MnFe$_2$Co$_3$ (space group P4/mmm) was studied in r2SCAN+DMFT at 600 K with a fixed double counting, where its DMFT-calculated visible light transmission (VLT) through a 10 nm metal layer equals 19 %, its paramagnetic gap from the DMFT optics calculation equals 0.0 eV, its ratio of DMFT to DFT optical spectral weight up to 0.5 eV equals 47 %, its DMFT absorption coefficient at 5000 nm equals 30.9 per μm, its DMFT-calculated reflectivity R at λ = 5000 nm equals 85 % and its share of incident solar energy absorbed by a flat surface in DMFT equals 29.3 %.
Mn$_3$Al$_2$B$_2$ (space group Cmmm) was studied in r2SCAN+DMFT at 600 K with a fixed double counting, where its DMFT-calculated visible light transmission (VLT) through a 10 nm metal layer equals 32 %, its paramagnetic gap from the DMFT optics calculation equals 0.0 eV, its ratio of DMFT to DFT optical spectral weight up to 0.5 eV equals 81 %, its DMFT absorption coefficient at 5000 nm equals 21.8 per μm, its DMFT-calculated reflectivity R at λ = 5000 nm equals 79 % and its share of incident solar energy absorbed by a flat surface in DMFT equals 48.9 %.
antiperovskite Fe$_3$RhN (space group Pm-3m) was studied in r2SCAN+DMFT at 600 K with no U on the anions and a fixed double counting, where its DMFT-calculated visible light transmission (VLT) through a 10 nm metal layer equals 27 %, its paramagnetic gap from the DMFT optics calculation equals 0.0 eV, its ratio of DMFT to DFT optical spectral weight up to 0.5 eV equals 80 %, its DMFT absorption coefficient at 5000 nm equals 37.0 per μm, its DMFT-calculated reflectivity R at λ = 5000 nm equals 88 % and its share of incident solar energy absorbed by a flat surface in DMFT equals 30.5 %.
Ti$_3$MoN$_4$ (space group Pm-3m) was studied in r2SCAN+DMFT at 600 K with no U on the anions, where its DMFT-calculated visible light transmission (VLT) through a 10 nm metal layer equals 50 %, its share of incident solar energy absorbed by a flat surface in DMFT equals 29.4 %, its DMFT-calculated reflectivity R at λ = 5000 nm equals 96 % and its paramagnetic gap from the DMFT optics calculation equals 0.0 eV.
Within r2SCAN+DMFT at 600 K with a fixed double counting, Mn3Pd5 (space group Cmmm) is found to have a DMFT-calculated visible light transmission (VLT) through a 10 nm metal layer of 20 %, a paramagnetic gap from the DMFT optics calculation of 0.0 eV, a ratio of DMFT to DFT optical spectral weight up to 0.5 eV of 49 %, a DMFT absorption coefficient at 5000 nm of 32.2 per μm, a DMFT-calculated reflectivity R at λ = 5000 nm of 87 % and a share of incident solar energy absorbed by a flat surface in DMFT of 35.7 %.
Within r2SCAN+DMFT at 600 K with no U on the anions and a fixed double counting, dimanganese arsenide (Mn$_2$As) (space group P4/nmm) is found to have a DMFT-calculated visible light transmission (VLT) through a 10 nm metal layer of 30 %, a paramagnetic gap from the DMFT optics calculation of 0.0 eV, a ratio of DMFT to DFT optical spectral weight up to 0.5 eV of 56 %, a DMFT absorption coefficient at 5000 nm of 18.6 per μm, a DMFT-calculated reflectivity R at λ = 5000 nm of 76 % and a share of incident solar energy absorbed by a flat surface in DMFT of 48.1 %.
Mn$_3$Co$_4$Si (space group I4/mmm) was studied in r2SCAN+DMFT at 600 K with a fixed double counting, where its DMFT-calculated visible light transmission (VLT) through a 10 nm metal layer equals 18 %, its paramagnetic gap from the DMFT optics calculation equals 0.0 eV, its ratio of DMFT to DFT optical spectral weight up to 0.5 eV equals 39 %, its DMFT absorption coefficient at 5000 nm equals 22.4 per μm, its DMFT-calculated reflectivity R at λ = 5000 nm equals 80 % and its share of incident solar energy absorbed by a flat surface in DMFT equals 36.8 %.
Fe$_2$Co$_3$Ge (space group P-3m1) was studied in r2SCAN+DMFT at 600 K with a fixed double counting, where its DMFT-calculated visible light transmission (VLT) through a 10 nm metal layer equals 23 %, its paramagnetic gap from the DMFT optics calculation equals 0.0 eV, its ratio of DMFT to DFT optical spectral weight up to 0.5 eV equals 52 %, its DMFT absorption coefficient at 5000 nm equals 24.0 per μm, its DMFT-calculated reflectivity R at λ = 5000 nm equals 81 % and its share of incident solar energy absorbed by a flat surface in DMFT equals 37 %.
Mn$_5$Ge$_3$ (space group P6$_3$/mcm) was studied in r2SCAN+DMFT at 600 K with a fixed double counting, where its DMFT-calculated visible light transmission (VLT) through a 10 nm metal layer equals 28 %, its paramagnetic gap from the DMFT optics calculation equals 0.0 eV, its ratio of DMFT to DFT optical spectral weight up to 0.5 eV equals 85 %, its DMFT absorption coefficient at 5000 nm equals 22.0 per μm, its DMFT-calculated reflectivity R at λ = 5000 nm equals 80 % and its share of incident solar energy absorbed by a flat surface in DMFT equals 48.4 %. As measured, it has a band gap of 0 eV (metallic, no gap).
Within r2SCAN+DMFT at 600 K with no U on the anions and a fixed double counting, MnFeAs (space group P-62m) is found to have a DMFT-calculated visible light transmission (VLT) through a 10 nm metal layer of 26 %, a paramagnetic gap from the DMFT optics calculation of 0.0 eV, a ratio of DMFT to DFT optical spectral weight up to 0.5 eV of 93 %, a DMFT absorption coefficient at 5000 nm of 19.6 per μm, a DMFT-calculated reflectivity R at λ = 5000 nm of 77 % and a share of incident solar energy absorbed by a flat surface in DMFT of 45.1 %.
Within r2SCAN+DMFT at 600 K with a fixed double counting, MgCo$_2$ (space group Fd-3m) is found to have a DMFT-calculated visible light transmission (VLT) through a 10 nm metal layer of 26 %, a paramagnetic gap from the DMFT optics calculation of 0.0 eV, a ratio of DMFT to DFT optical spectral weight up to 0.5 eV of 104 %, a DMFT absorption coefficient at 5000 nm of 34.0 per μm, a DMFT-calculated reflectivity R at λ = 5000 nm of 87 % and a share of incident solar energy absorbed by a flat surface in DMFT of 35.4 %.
Fe$_3$InGe$_2$ (space group P6/mmm) was studied in r2SCAN+DMFT at 600 K with a fixed double counting, where its DMFT-calculated visible light transmission (VLT) through a 10 nm metal layer equals 28 %, its paramagnetic gap from the DMFT optics calculation equals 0.0 eV, its ratio of DMFT to DFT optical spectral weight up to 0.5 eV equals 68 %, its DMFT absorption coefficient at 5000 nm equals 28.1 per μm, its DMFT-calculated reflectivity R at λ = 5000 nm equals 82 % and its share of incident solar energy absorbed by a flat surface in DMFT equals 47.1 %.
Within r2SCAN+DMFT at 600 K with a fixed double counting, TmMnGe (space group Pnma) (remark: 4f levels left out) is found to have a DMFT-calculated visible light transmission (VLT) through a 10 nm metal layer of 32 %, a paramagnetic gap from the DMFT optics calculation of 0.0 eV, a ratio of DMFT to DFT optical spectral weight up to 0.5 eV of 94 %, a DMFT absorption coefficient at 5000 nm of 19.7 per μm, a DMFT-calculated reflectivity R at λ = 5000 nm of 78 % and a share of incident solar energy absorbed by a flat surface in DMFT of 52.8 %.